C16H11ClO (space group P1) by HSE06+D3 → unit cell dimension a 3.944 Å, unit-cell edge length b 6.448 Å, cell length c 12.21 Å, mass density 1.417 g cm⁻³, average nearest-neighbor distance ⟨dNN⟩ 1.167 Å [experimental value: a = 3.865, b = 6.523, c = 12.17 Å (single crystal, 100 K, single-crystal X-ray diffraction, on the paper's own axes)]